Calculated properties

Task: estimate the HSE06 result for the (010) surface plane of cobaltite (CoAsS) (5.5 Å film).
Answer: γ_surf 1.35 J/m²

Q: What does DD-RSH-CAM give for In2Te3 (space group P1) (remark: doubtful: the step to a band edge, which was taken from another method's bands, may not hold here)?
A: The calculated largest spacing between adjacent energy levels near the Fermi level is 0.793 eV and the calculated gap between the highest occupied and lowest unoccupied levels is 0.793 eV.
Measurements on In2Te3 (F-43m) find a band gap of 1.2 eV.

Task: estimate the PET-MAD-S 1.6 (machine-learned potential) result for a V_{Zr}^{0} center (site 2 of 3) in Zr6Ba2O13 (space group C2/m) (42-atom cell, from the pure elements).
Answer: formation enthalpy -0.35 eV

Q: What does HISS give for a Rh_{Ni}^{0} center in Ga2NiRhLa (space group P4/nmm) (30-atom cell)?
A: The density of electronic states g(E) within roughly 0.4 eV on either side of the Fermi level is 0.384 states/eV per atom.

Task: estimate the LDA result for GaCuPdIr (space group F-43m).
Answer: density of electronic states g(E) within roughly 0.4 eV on either side of the Fermi level 0.429 states/eV per atom

Task: estimate the HSE06 result for the (100) surface plane of GaNi2Ca2C (space group Immm) (6.0 Å film) (remark: doubtful).
Answer: density of electronic states g(E) within roughly 0.2 eV on either side of the Fermi level 0.392 states/eV per atom

Task: estimate the LDA result for a Ga_{Sn} center (next to 2 S and 4 Se) in Sn3Ti2S4Se6 (space group P1) (1 in 6).
Answer: calculated gap between the highest occupied and lowest unoccupied levels 0.000 eV

Task: estimate the r2SCAN result for the (010) surface of Sc4HfN5 (space group Immm) (6.7 Å film).
Answer: γ_surf 1.53 J/m²

Task: estimate the HSE12s result for HfPd2Ag (space group P4/mmm).
Answer: calculated energy band gap 0.00 eV

Q: What does HSE06 give for the (100) surface plane of Na2CsH3 (space group Immm) (8.2 Å film)?
A: The geometric slab thickness excluding atomic radii is 6.516 Å and the separation of the closest pair of atoms is 2.179 Å.

Task: estimate the HSE06 result for CrZrHf2N4 (space group Pmmm).
Answer: calculated energy band gap 0.00 eV

Task: estimate the OFR2 result for the (100) surface plane of NiNb2 (space group I4/mcm) (12.3 Å film) (remark: doubtful: it includes the strain energy of another functional's geometry).
Answer: γ_surf 2.64 J/m²

Q: What does LDA give for the (100) surface of Y2Ge3N4O3 (space group P-421m) (11.7 Å film)?
A: The calculated min. direct gap is 2.079 eV.

Q: What does optB88-vdW give for the (100) surface plane of Al2AuPtCa (space group P4/nmm) (8.6 Å film) (remark: doubtful)?
A: The density of electronic states g(E) within roughly 0.2 eV on either side of the Fermi level is 0.589 states/eV per atom.

Task: estimate the r2SCAN+rVV10 result for a Ti_{Ge} center in GeBi4Te7 (space group P-3m1) (1 in 4) (remark: doubtful: the moment doesn't fit the electron count, so bands are partly filled on this k-mesh).
Answer: calculated largest spacing between adjacent energy levels near the Fermi level 0.407 eV and calculated gap between the highest occupied and lowest unoccupied levels 0.000 eV
As measured, undoped GeBi4Te7 (P-3m1) has a band gap of 0.21 eV (powder, temperature dependence of resistivity in the intrinsic region).

Task: estimate the HSE06 result for a V_{O}^{0} center (site 1 of 4) in Cu2NaH2Se2O10 (space group C2/m) (34-atom cell) (remark: doubtful: a hybrid seldom loses a moment, so this one has probably kept a false state from its start).
Answer: calculated largest spacing between adjacent energy levels near the Fermi level 1.147 eV, calculated gap between the highest occupied and lowest unoccupied levels 0.536 eV, total spin magnetic moment of the cell 0.006 μB and largest local spin magnetic moment μ_spin 0.500 μB

Q: What does HSE06 give for an In_{Al}^{0} center in ordered In0.75Al0.25N (space group Pmn2_1) (32-atom cell, from the pure elements) (remark: doubtful: it includes the strain energy of another functional's geometry)?
A: The formation enthalpy is 2.61 eV.

Task: estimate the r2SCAN+SOC result for IrBaGe (space group P4/nmm).
Answer: density of electronic states g(E) within roughly 0.2 eV on either side of the Fermi level 0.626 states/eV per atom

Task: estimate the WC result for Ni5Sc (space group P6/mmm).
Answer: magnetization M 0.21 μ_B/atom

Q: What does HSE06 give for a V_{Ta}^{0} center in Nb5TaAs2P4 (space group P1) (48-atom cell)?
A: The calculated gap between the highest occupied and lowest unoccupied levels is 0.000 eV.

Q: What does r2SCAN give for a Cr_{Si} center in Fe3Si (space group Fm-3m) (1 in 8) (remark: doubtful)?
A: The a is 5.636 Å, the avg. dopant–NN distance (8 neighbors) is 2.445 Å and the ΔV_atom/V_atom is 0.771 %.

Q: What does WC give for a Lu_{Sr} center in rock salt SrO (1 in 16) (remark: doubtful: the moment doesn't fit the electron count, so bands are partly filled on this k-mesh)?
A: The calculated largest spacing between adjacent energy levels near the Fermi level is 3.037 eV and the calculated gap between the highest occupied and lowest unoccupied levels is 0.000 eV.
In experiments on undoped SrO (Fm-3m), the band gap is 5.77 eV.

Task: estimate the BLYP result for Bi2AuAgSr2 (space group P-4m2).
Answer: average volume per atom 33.5 Å³/atom

Q: What does PBEsol give for a K_{Th} center in C15 ThMg2 (1 in 8)?
A: The ΔE_sub is 1.21 eV.

Task: estimate the MACE-MPA-0+D3(BJ) (machine-learned potential) result for a neutral H interstitial in CaB2SnO6 (space group R-3) (40-atom cell, from the pure elements).
Answer: formation enthalpy 0.58 eV

Task: estimate the rVV10 result for a 2D form of RhPoAt (space group C2/m) (2 layers).
Answer: electron affinity 4.34 eV

Q: What does HSE06 give for ordered Ga2Se1.5Te1.5 (space group Cm)?
A: The formation energy per atom is -0.54 eV per atom.

Task: estimate the WC result for the (100) surface of RbLi2F3 (space group I4/mmm) (9.6 Å film).
Answer: electron affinity 0.99 eV

Task: estimate the LDA result for WLaN2 (space group C2/m).
Answer: calculated energy band gap 0.00 eV

Q: What does PBEsol give for the (10-11) surface plane of BiSc6O12 (space group R-3) (11.9 Å film)?
A: The density of electronic states g(E) within roughly 0.2 eV on either side of the Fermi level is 0.486 states/eV per atom.

Task: estimate the r2SCAN result for AgY2Se (space group Cmcm).
Answer: formation energy per atom -1.20 eV per atom

Q: What does r2SCAN give for the (100) surface plane of NiMgO3 (space group Pnma) (10.2 Å film)?
A: The γ_surf is 1.71 J/m².